Simulation summary

TiTa3Al8 (space group P4/mmm) by r2SCAN (remark: the magnetic order is undecided) -> largest atomic magnetic moment 0.41 Bohr magnetons, net magnetization 0.02 T, absolute spin polarisation at the Fermi level 6 %, lowest energy among non-FM spin configurations, referenced to FM 0.0 meV per magnetic atom
cubic rhenium sulfide selenide (space group F-43m) by HSE06 with spin-orbit coupling -> calculated bandgap energy 1.0 eV; vs expt.: ReSeS (alloy, P-1): optical gap = 1.39 eV (exciton peak in optical absorption)